Computed values

| Compound | Space group | Case | Method | Remark | Result | measured |
|---|---|---|---|---|---|---|
| LaAuIn5 | P4/mmm | - | vdW-DF3-opt1 | - | computed E$_g$ 0.00 eV | - |
| HfZr2TiO8 | I-42m | +2% biaxial strain in the (001) plane, other dimensions held | r2SCAN+D3(BJ) | - | computed minimum direct band gap 3.941 eV | - |
| ordered Cs$_{0.5}$K$_{0.5}$CdAs$_{0.5}$P$_{0.5}$ | C2/m | - | rev-vdW-DF2 | doubtful: it includes the strain energy of another functional's geometry | formation energy referenced to the P-3m1 phases of CsKCd$_2$P$_2$ and CsKCd$_2$As$_2$ 1.808 meV/atom | - |
| TiZn2Si | P4/mmm | -2% biaxial strain in the (001) plane | rSCAN | - | D(E) averaged from about 0.2 eV below to about 0.2 eV above E$_F$ 0.302 states/eV per atom; average electron speed at the Fermi level 6.306 10⁵ m/s; strain energy per atom 10.72 meV/atom; mean biaxial stress (tension positive) -6.000 GPa | - |
| B$_5$N$_3$PAs | Imm2 | +4.5% biaxial strain in the (100) plane | r²SCAN | - | strain energy per atom 59.37 meV/atom; mean biaxial stress (tension positive) 23.60 GPa | - |
| AcCuOTe | P4/nmm | - | r2SCAN+D3(BJ)-ATM | - | computed E$_g$ 1.44 eV | - |
| CdAl$_4$P$_4$Se | R3m | - | LDA | - | atomic volume 21.2 Å³ per atom | - |
| Ba$_4$SbAs$_3$O$_{14}$ | C2/m | - | r²SCAN | - | theoretical density 6.261 g/cc; average nearest-neighbor distance ⟨d$_{NN}$⟩ 1.982 Å; lattice parameter along the a axis 10.73 Å; b 10.25 Å; unit-cell edge length c 7.489 Å; conventional unit-cell parameter β 133.9 deg | - |
| SrSnV$_2$O$_8$ | P-3m1 | -4.5% biaxial strain in the (11-20) plane | PBEsol | - | atomic volume 14.5 Å³ per atom | - |
| Ga$_3$AlN$_3$P | P3m1 | - | RPA@r2SCAN | - | formation energy from the elements -0.51 eV/atom | - |
| NbV$_2$Rh$_3$ | P4/mmm | - | OFR2 | - | D(E) averaged from about 0.2 eV below to about 0.2 eV above E$_F$ 1.024 states/eV per atom | - |
| AlCoF6 | R-3 | - | HLE17 | - | total magnetic moment per atom 0.50 μB/atom | - |
| In$_3$Ga$_2$Al$_2$Sb$_7$ | R3m | - | PET-OMAD-S+D3(BJ) (machine-learned potential) | - | atomic volume 30.1 Å³ per atom | - |
| InAlAsBi | P222$_1$ | - | PBEsol | - | atomic volume 29.8 Å³ per atom | - |
| orthorhombic nickel germanide | - | +1% uniaxial strain along [001] | r²SCAN | - | maximum first-shell Ni–neighbour separation r$_{max}$ 2.857 Å; mean transverse strain ε$_{trans}$ -0.312 % | - |
| W2CoPt | Pmm2 | - | r2SCAN+rVV10 | - | formation energy from the elements 0.01 eV/atom | - |
| β-cobalt aluminide | - | +3% biaxial strain in the (111) plane | MS2 | - | D(E) averaged from about 0.2 eV below to about 0.2 eV above E$_F$ 0.430 states/eV per atom; average electron speed at the Fermi level 2.522 10⁵ m/s; strain energy per atom 25.96 meV/atom; mean biaxial stress (tension positive) 12.40 GPa | - |
| TiSn3C4 | P3m1 | - | HISS | - | computed minimum direct band gap 3.031 eV | - |
| CuIn$_3$P$_2$Se$_2$ | P-4m2 | - | LDA | - | modulus of rigidity (Hill average) 28.16 GPa; Young's modulus E in the Hill approximation 74.58 GPa; C11 116.7 GPa; C12 37.94 GPa; C13 58.54 GPa; C33 92.70 GPa | - |
| Ti$_2$Ir$_2$NiCuAl$_2$ | P-4m2 | - | HSE06 | - | D(E) averaged from about 0.2 eV below to about 0.2 eV above E$_F$ 0.537 states/eV per atom | - |
| BaMgTe2 | Cmcm | - | HSE06 | - | computed E$_g$ 2.12 eV | - |
| ordered MoGe$_{0.5}$Si$_{1.5}$ | Cm | - | r2SCAN+SOC | - | formation energy from the elements -0.36 eV/atom | - |
| zinc diphosphide (ZnP$_2$) | I4$_1$22 | - | DD-r2SCANH | - | computed minimum direct band gap 2.719 eV | ZnP2 (P43212): smallest direct gap = 2.46 eV (at an unstated temperature) |
| InCuSn | F-43m | - | OFR2 | - | atomic volume 20.9 Å³ per atom | - |
| Be$_2$CuAlS$_4$ | I-42m | - | AFQMC | - | E$_{coh}$ 4.432 eV/atom | - |
| Na$_2$GeSeTe | P2$_1$/m | - | r²SCAN | - | d$_{avg}$ (Na site to first-shell neighbours) 3.119 Å | - |
| Cd$_6$ZnSe$_7$ | R3m | - | r2SCAN-L | doubtful: it includes the strain energy of another functional's geometry | formation energy from the elements -0.71 eV/atom | - |
| Cs2CaI3Cl | Immm | - | HSE06 | doubtful: it includes the strain energy of another functional's geometry | formation energy referenced to the I4/mmm phases of Cs$_2$CaI$_4$ and Cs$_2$CaCl$_4$ -14.70 meV/atom | - |
| fluorite-type strontium chloride | - | -2.4% uniaxial strain along [110] | HSE06+D3 | without LO-TO splitting | highest-frequency Γ mode without LO–TO splitting 186 cm-1 | - |
| CsNaPdH$_2$ | R3m | - | HSE06 | - | computed minimum direct band gap 2.528 eV | - |
| Sc$_2$Y | P6/mmm | - | PBEsol | doubtful | e-ph resistivity at 300 K (I ∥ ab) 80.72 μΩ cm; c-axis resistivity due to electron-phonon scattering at 300 K 68.98 μΩ cm; electron-phonon coupling strength λ 0.714; electronic MFP λ$_e$ (T = 300 K) 1.491 nm | - |
| Ti$_4$Mg$_3$ | P6/mmm | on the lattice of Ti4Al3 | PET-MAD-S 1.6 (machine-learned potential) | without LO-TO splitting | highest-frequency Γ mode without LO–TO splitting 539 cm-1 | - |